{"formula": "TaHf2N3", "sg": "P-6m2", "xc": "PBEsol", "volume [Å³/atom]": 11}
{"formula": "hexagonal close-packed Zn", "case": "(0001) biaxial strain, ε = +2.4%", "xc": "PBEsol+D3(BJ)", "volume [Å³/atom]": 14, "lab value": "unstrained Zn (P63/mmc): volume = 15.21 Å³/atom (diffraction)"}